r2SCAN+rVV10 run on Bi3Ag4Ba2Sb [P-4m2] finished: Bi 6p PDOS per atom integrated over occupied states = 4.1, centroid of the occupied Bi 6p PDOS (E_F = 0) = -2.43 eV, Sb 5s PDOS per atom integrated over occupied states = 1.8, centroid of the occupied Sb 5s PDOS (E_F = 0) = -9.20 eV, Sb 5p PDOS per atom integrated over occupied states = 3.9, centroid of the occupied Sb 5p PDOS (E_F = 0) = -2.84 eV
r2SCAN+rVV10 run on Ba3Te2Se [Immm] finished: formation energy per atom = -2.19 eV/atom
r²SCAN run on Ni3La [R-3m] finished: magnetization = 0.078 T, spin polarization at the Fermi level = -29 %
r²SCAN run on Pt3Ta [P63/mmc] finished: V/N = 15.6 Å³/atom; vs measured: Pt3Ta (Pmmn): volume 15.39 Å³/atom (diffraction)
r²SCAN run on Ba2AgGa [P21/m] finished: ε_2^inter(0.5 eV) = 52, ε_2^inter(0.75 eV) = 43, ε_2^inter(1 eV) = 22, ε_2^inter(1.25 eV) = 21, ε_2^inter(1.5 eV) = 19, ε_2^inter(2 eV) = 13
HSE run on Ta2Ca4O9 [Pbcn] finished: computed energy band gap = 6.27 eV
r²SCAN run on Ti4Ni15Ga [P4/mmm] finished: Fermi-level density of states = 0.27 per eV per atom
r²SCAN run on Cu3YS3 [P-31m] finished: ab-plane hole mass = 0.52 m0, hole eff. mass (c direction) = 1.4 m0